We ran PET-OMat-S+D3(BJ) (machine-learned potential) on Al5PAs4 [I-4] (-4.5% biaxial strain in the (001) plane) and found that its E_strain is 34.11 meV per atom and its mean in-plane stress σ∥ (positive = tensile) is -5.791 GPa. We ran LDA on InAuO [Cmme] and found that its formation energy is -0.40 eV atom⁻¹. We ran revPBE on hexagonal manganese ditelluride [P6_3/mmc] and found that its total magnetic moment per atom is 1.00 μB per atom. We ran GLLB-SC on tetragonal HfO8Si2Zr [I-4] (uniaxially strained by +2% along [001]) and found that its hole conductivity effective mass (directional harmonic mean) is 1.651 m₀. When a sheet of CrOBr is calculated with PBEsol, the calculated electronic band gap is 0.48 eV. We ran r2SCAN on orthorhombic Ba2InSe5Y [Cmc2_1] and found that its cell volume per atom is 30.4 Å³ per atom. When Ba2InSe5Y (Cmc21) is measured, the volume is 29.37 Å³/atom (153 K, diffraction). When a 2D slab of MoS4W (uniaxial ε = -0.75% along the shortest lattice translation) is calculated with PBEsol, the conduction band minimum below the vacuum level is 4.02 eV. When LuYO3 [P3m1] is calculated with PBEsol, the lowest Γ-point phonon frequency excluding acoustic modes (imaginary reported as negative) is 122.7 cm-1, the orientationally averaged electronic relative permittivity εr,∞ is 4.440, the isotropically averaged refractive index n(λ → ∞) is 2.107 and the signed birefringence (nε − nω) is -0.036. We ran PBEsol on cubic magnesium arsenide [Pn-3m] and found that its ρ_calc is 3.160 g/cm³, its average distance from each atom to its closest neighbor is 2.669 Å, its lattice constant a is 6.163 Å and its mean distance between the arsenic site and the 6 closest atoms is 2.669 Å. As measured, Mg3As2 (Pn-3m) has a = 6.1 Å (diffraction). As measured, Mg3As2 (cubic, Ia-3) has a density of 3.148 g/cm³ (298 K). We ran MACE-MPA-0 (machine-learned potential) on tetragonal MgO5Zn4 [I-4m2] (under biaxial strain of +3% in the (110) plane, other dimensions fixed) and found that its E_strain is 17.04 meV per atom and its mean in-plane stress σ∥ (positive = tensile) is 6.827 GPa. When tetragonal AlMg4NbO8 [I-4] is calculated with r2SCAN (remark: doubtful), the hole conductivity effective mass (directional harmonic mean) is 3.073 m₀. When tetragonal MoNbRu6 [P4/mmm] (ε_biax = +1% in the (001) plane) is calculated with r2SCAN, the D(E) averaged from about 0.2 eV below to about 0.2 eV above EF is 1.011 states/eV per atom, the E_strain is 3.699 meV per atom and the mean in-plane stress σ∥ (positive = tensile) is 4.089 GPa. When tetragonal PdSi [I-4m2] is calculated with PBEsol, the D(E) averaged from about 0.2 eV below to about 0.2 eV above EF is 0.540 states/eV per atom. We ran r2SCAN on hexagonal Ti2Zr [P6/mmm] (under biaxial strain of +1.5% in the (0001) plane, other dimensions fixed) and found that its D(E) averaged from about 0.2 eV below to about 0.2 eV above EF is 0.942 states/eV per atom, its mean magnitude of the group velocity on the Fermi surface is 2.335 10⁵ m/s, its E_strain is 6.334 meV per atom and its mean in-plane stress σ∥ (positive = tensile) is 3.711 GPa. We ran revPBE on orthorhombic Nb3Sb2Ta3 [Pmm2] (remark: doubtful) and found that its D(E) averaged from about 0.2 eV below to about 0.2 eV above EF is 0.425 states/eV per atom. We ran PBE+D3(BJ) on CaGe2 [P-3m1] (remark: doubtful: it includes the strain energy of another functional's geometry) and found that its relative energy vs. the R-3m polymorph is 10.19 meV per atom. We ran rev-vdW-DF2 on Ge2Ga2Te5 [P-3m1] and found that its lattice constant a is 4.131 Å, its cell parameter along the c axis is 16.51 Å, its ρ_calc is 6.280 g/cm³, its average distance from each atom to its closest neighbor is 2.843 Å, its minimum first-shell coordination distance d_min of Ge is 2.903 Å and its maximum first-shell bond length around germanium is 2.975 Å. We ran r2SCAN+D3(BJ) on monoclinic Br3Cl3Cs2Ge2 [Cm] (P = 2 GPa) and found that its effective mass of electrons is 0.09 m₀. When monoclinic C3GeSi3Sn [Pm] (uniaxially strained by +1.5% along [001]) is calculated with PET-OMat-S (machine-learned potential), the cell volume per atom is 14.4 Å³ per atom. When Rh2O3 [R-3c] (+1% biaxial strain in the (0001) plane) is calculated with PET-OMat-S (machine-learned potential), the cell volume per atom is 10.9 Å³ per atom. We ran HSE06@PBE on ferroelectric lithium tantalate [R3c] and found that its calculated electronic band gap is 5.65 eV. Experimentally, it has a band gap of 4.71 eV (UV absorption edge). We ran PET-OMat-S (machine-learned potential) on rhombohedral C4CrHfNb2 [R3m] and found that its stiffness matrix element C44 is 176.6 GPa, its Hill-averaged Poisson ratio is 0.244, its polycrystalline longitudinal sound velocity is 7.196 km s⁻¹, its polycrystalline shear wave velocity is 4.189 km s⁻¹ and its Debye temperature ΘD from the average sound velocity is 621.9 K. When hexagonal C6Nb2TaV3 [P-6] is calculated with PBEsol, the D(E) averaged from about 0.4 eV below to about 0.4 eV above EF is 0.526 states/eV per atom. When rhombohedral MoN2Ti [R-3m] is calculated with PET-OMAD-S (machine-learned potential), the lowest Γ-point phonon frequency excluding acoustic modes (imaginary reported as negative) is -72.66 cm-1.